First-principles data

[PET-OMat-S+D3(BJ) (machine-learned potential)] InTe (P63/mmc): elastic constant C44 = 9.38 GPa
[r2SCAN meta-GGA] Ni₂AuSn (P4/mmm, no. 123), +1.2% biaxial strain in the (001) plane: mean density of states in a window of roughly ±0.2 eV centred on E_F = 0.511 states/eV per atom, mean carrier speed at the Fermi energy = 4.274 10⁵ m/s, energy difference ΔE with respect to the unstrained lattice = 1.440 meV atom⁻¹, avg. in-plane stress (+ = tension) = 1.169 GPa
[GGA-PBEsol] C15 MgZn2 (Fd-3m): lowest optical phonon frequency at Γ (imaginary shown as negative) = 81.29 cm-1
[PW91] wurtzite InP (P63mc), +3.6% uniaxial strain along [0001], other dimensions held: theoretical direct band gap = 0.350 eV [measured: InP (P63mc): band gap 1.42 eV (nanostructure, 300 K, photoluminescence)]
[GGA-PBEsol] Mg₃CdSe₂Te₂ (Pmmm, no. 47): formation energy from the elements = -0.81 eV per atom
[HSE06 hybrid DFT] Sr₂ZrPbS₆ (P-3m1, no. 164), at 4.5 GPa: theoretical energy band gap = 0.00 eV
[GGA-PBE] Co (Im-3m): volume per atom = 11.1 Å3/atom [measured: Co (Fm-3m): volume 11.17 Å³/atom (diffraction)]
[PET-OMAD-S+D3(BJ) (machine-learned potential)] CaMg7Sn4 (P-43m): incompressibility = 45 GPa
[r2SCAN+D3(BJ)] Ag4ClI3 (P3m1), +2% uniaxial strain along [11-20], other dimensions held: theoretical direct band gap = 1.541 eV
[PET-OMat-S (machine-learned potential)] Cr3MnSe4 (P2/m), +2.4% uniaxial strain along [100]: energy difference ΔE with respect to the unstrained lattice = 1.815 meV atom⁻¹, uniaxial stress σ (positive in tension) = 1.321 GPa
[GGA-PBE] beta-potassium carbonate (remark: doubtful): reciprocal of the direction-averaged inverse hole effective mass = 4.407 mₑ
[PBE+U] Nd₃GdAl₄O₁₂ (Pm, no. 6): formation energy from the elements = -3.68 eV per atom
[PET-OMat-S+D3(BJ) (machine-learned potential)] Zn4Te3S (Cm): lowest optical phonon frequency at Γ (imaginary shown as negative) = 32.15 cm-1
[HSE06@PBE] cadmium chloride (CdCl₂) (Pnnm, no. 58): theoretical energy band gap = 4.02 eV [measured: CdCl2 (phase not stated): band gap 6.7 eV (35 K, approximate, onset of interband transition above exciton peak, reflectance)]
[GW (G₀W₀@PBE)] 3R-CuRhO₂: theoretical energy band gap = 1.41 eV [measured: optical gap 1.9 eV (roughly, at an unstated temperature, by diffuse reflectance, on a powder)]
[PET-MAD-S 1.6+D3(BJ) (machine-learned potential)] 4H-SiC (P63mc), -1.5% biaxial strain in the (10-10) plane, other dimensions held: energy difference ΔE with respect to the unstrained lattice = 8.183 meV atom⁻¹, avg. in-plane stress (+ = tension) = -8.720 GPa
[MACE-MPA-0 (machine-learned potential)] Fe3NiB4 (Cm): lowest optical phonon frequency at Γ (imaginary shown as negative) = 133.4 cm-1
[r2SCAN meta-GGA] elpasolite Cs2NaLuCl6 (Fm-3m): m_e* = 1.15 mₑ
[WC] RhCo₃ (Cmmm, no. 65): mean density of states in a window of roughly ±0.2 eV centred on E_F = 1.333 states/eV per atom, mean carrier speed at the Fermi energy = 2.827 10⁵ m/s, spin polarization near the Fermi level = -54.88 %, largest local magnetic moment (spin contribution) = 1.886 Bohr magnetons
[DFT-LDA] Ag₅NiSn₂ (Pmm2, no. 25), +1.6% uniaxial strain along [001]: d_max from Sn to its first coordination shell = 3.061 Å, avg. transverse strain ε_T = -0.543 %
[DFT-LDA] LiNiH2 (P4/mmm), at 10 GPa: volume per atom = 6.2 Å3/atom
[PBE+D3(BJ)] Hf₂ZrVS₈ (P-3m1, no. 164): net magnetic moment μ = 0.08 Bohr magnetons per atom
[GW (G₀W₀@PBE)] ZB gallium arsenide, +6.75% shear strain between [110] and [001]: theoretical energy band gap = 0.27 eV [measured: unstrained GaAs (sphalerite, F-43m): band gap 1.42 eV (298 K)]
[MACE-MPA-0 (machine-learned potential)] Sr₂HfTiO₆ (I4/m, no. 87), +3% biaxial strain in the (110) plane: volume per atom = 13.6 Å3/atom